Simulation summary

Calculations on hexagonal Pb₃Si₃P₈ (P-6) with PBEsol yield a D_calc of 4.433 g/cm³, an average nearest-neighbour interatomic distance of 2.369 Å, a cell parameter a of 10.54 Å, a c-axis length of 3.715 Å and a Pb-site bond length averaged over the 4 nearest neighbours of 2.686 Å.
Calculations on rhombohedral Si₅Ge₃Sn₂ (R3m) (+1.5% biaxial strain in (0001), no Poisson relaxation) with PBE yield a calculated band gap of 0.00 eV.
With MACE-MPA-0 (machine-learned potential), we obtain for hexagonal Ni-Al-Pb compound Ni₇Al₂Pb₂ (P-6m2) a mean atomic volume of 14.3 Å^3/atom.
Calculations on hexagonal HfMoS₄ (hafnium molybdenum sulfide) (P-6m2) with PBE+D3(BJ) yield a bulk modulus K of 52 GPa.
With r2SCAN, we obtain for SnGeS2 (Cm) (+1.5% biaxial strain in the (001) plane, other dimensions held) (remark: doubtful: it relaxed to a cell whose proportions differ from the given one's by over 8%) an average in-plane stress (tensile positive) of 1.049 GPa.
Calculations on cubic Ti-Mo-Pt compound Ti₂MoPt (Fm-3m) with PBE (remark: doubtful) yield a DOS near EF (about ±0.2 eV) of 0.364 states/eV per atom.
Calculations on rhombohedral In₄Ga₃PAs₆ (R3m) (ε_[0001] = -0.5%, uniaxial) with PBE yield an elastic strain energy of 0.218 meV per atom and a uniaxial stress (+ tensile, − compressive) of -0.474 GPa.
With PBE+D3(BJ)-ATM+SOC, we obtain for bcc niobium metal a mean atomic volume of 17.5 Å^3/atom. When it is measured, the volume is 18.56 Å³/atom (diffraction).
With PET-OMat-S (machine-learned potential), we obtain for rhombohedral Li-Mg-Mn-Pd compound Li₂MgMnPd₄ (R-3m) a bulk modulus K of 92 GPa.
With rVV10, we obtain for GaN (P-6m2) a calculated direct band gap of 1.369 eV. Measurements on GaN (wurtzite, P63mc) find a band gap of 3.44 eV (300 K).
With r2SCAN, we obtain for orthorhombic RuNiGe₂ (ruthenium nickel germanide) (Pmn2₁) (ε_biax = -1% in the (010) plane) a cell parameter a of 3.134 Å, a lattice constant b of 5.642 Å, a c-axis length of 6.308 Å, a D_calc of 9.082 g/cm³, an average nearest-neighbour interatomic distance of 2.397 Å and a shortest bond length from Ni to its first coordination sphere of 2.407 Å.
With vdW-DF-cx, we obtain for NiPt3Ge2Si2 (Pm) a ΔHf of -0.50 eV per atom.
With PBEsol, we obtain for tetragonal Co-In-Sn compound Co₂InSn (P4mm) (P = 4 GPa) a cell parameter a of 3.366 Å, a c-axis length of 5.428 Å, a D_calc of 9.488 g/cm³, an average nearest-neighbour interatomic distance of 2.548 Å and a Co-site bond length averaged over the 10 nearest neighbours of 2.710 Å.
With PBEsol, we obtain for Ge2Sb2Se5 (Cm) a calculated band gap of 0.00 eV.
Calculations on rhombohedral AlIn₂GaO₆ (aluminum indium gallium oxide) (R3) with PBE yield a ΔHf of -1.86 eV per atom.
With PBEsol, we obtain for trigonal GaAl₂PAs₂ (P3m1) (ε_[0001] = -1%, uniaxial) a mean atomic volume of 21.9 Å^3/atom.
Calculations on monoclinic BaWP₂O₈ (C2/m) with MACE-MPA-0 (machine-learned potential) yield a lowest zone-center optical phonon frequency (negative if imaginary) of 37.73 cm-1.
Calculations on rhombohedral Ag-Cu-Al compound Ag₃Cu₃Al₂ (R-3m) (ε_biax = -2.4% in the (0001) plane) with PBEsol (remark: doubtful: the k-mesh, or the interpolation on it, may be too coarse) yield a DOS near EF (about ±0.2 eV) of 0.269 states/eV per atom.
With r2SCAN, we obtain for monoclinic Sn₃GeS₄ (Cm) (remark: doubtful: it includes the strain energy of another functional's geometry) a ΔHf of -0.27 eV per atom.
Calculations on tetragonal Hf-Au compound Hf₂Au (I4/mmm) with PBE yield a D_calc of 14.93 g/cm³, an average nearest-neighbour interatomic distance of 2.980 Å, a cell parameter a of 3.243 Å, a c-axis length of 11.72 Å and an Au-site bond length averaged over the 8 nearest neighbours of 2.980 Å. In the lab, it shows a = 3.231, c = 11.606 Å (C11b).
With PBE, we obtain for orthorhombic Zn₅S₂SeTe₂ (C222₁) a me* of 0.10 m_0.
Calculations on GaAlSe3 (R3c) with MACE-MPA-0 (machine-learned potential) yield a lowest zone-center optical phonon frequency (negative if imaginary) of 58.75 cm-1.
Calculations on Cu2ZnSnO4 (P-3m1) with r2SCAN yield a net magnetization of 0.07 Bohr magnetons per atom.
With revTPSS, we obtain for tetragonal Mn-Cu-Zn compound Mn₂CuZn (P4/mmm) (remark: not the ground state) a DOS near EF (about ±0.2 eV) of 0.798 states/eV per atom, an average Fermi velocity of 3.491 10⁵ m/s, a spin polarization ratio near the Fermi energy of -50.55 % and a maximum site-projected spin moment of 3.510 μ_B.